Computed values

Formula; Symmetry; System; Theory; V/N [A^3/atom]; measured
GaAl₆Sb₄As₃; R3m, No. 160; -; DFT-PBEsol; 26; -
BeMgO₂; I-42d, No. 122; -; DFT (r2SCAN); 9; -
Ti₃ZrBi₂P₂; P-3m1, No. 164; P3m1 order with 4% unlike pairs; DFT (r2SCAN); 20; -
Zn₃SnSeTe₃; R3m, No. 160; -; DFT (r2SCAN); 24; -
HgMn2GeO6; R3; -; DFT-PBEsol; 11; -
LaAu2CdGa2; P-3m1; +1.5% uniaxial strain along [0001]; DFT (r2SCAN); 21; -
K₂TaAlO₆; P4/mmm, No. 123; P4/mmm order with 67% unlike pairs; DFT (r2SCAN); 12; -
Ag4CuIn3; P3m1; -0.8% biaxial strain in the (11-20) plane; PET-OMat-S (machine-learned potential); 20; -
Ag₃PSe₄; Pmn2₁, No. 31; -3% biaxial strain in the (001) plane; DFT-PBEsol; 23; -
La₂Y₃LuO₉; P3m1, No. 156; -1.6% biaxial strain in the (10-10) plane; SevenNet-l3i5 (machine-learned potential); 15; -
HfNb₃Co₈Al₄; Pm-3m, No. 221; -; MACE-MPA-0 (machine-learned potential); 13; -
Na₂IrF₆; P-31m, No. 162; at 15 GPa; rev-vdW-DF2; 11; -
HgFeRh₄Al₂; P4/mmm, No. 123; -; MACE-MPA-0 (machine-learned potential); 15; -
Cd3HgZn4S8; R3m; -; DFT-PBEsol; 22; -
Sr₄CuAg₃Zn₂; Cm, No. 8; +2% biaxial strain in the (001) plane; DFT (r2SCAN); 27; -
HfSiO₄; I4₁/amd, No. 141; +1% uniaxial strain along [001]; hybrid DFT (HSE06); 11; unstrained HfSiO4 (I41/amd): volume = 10.73 Å³/atom (diffraction)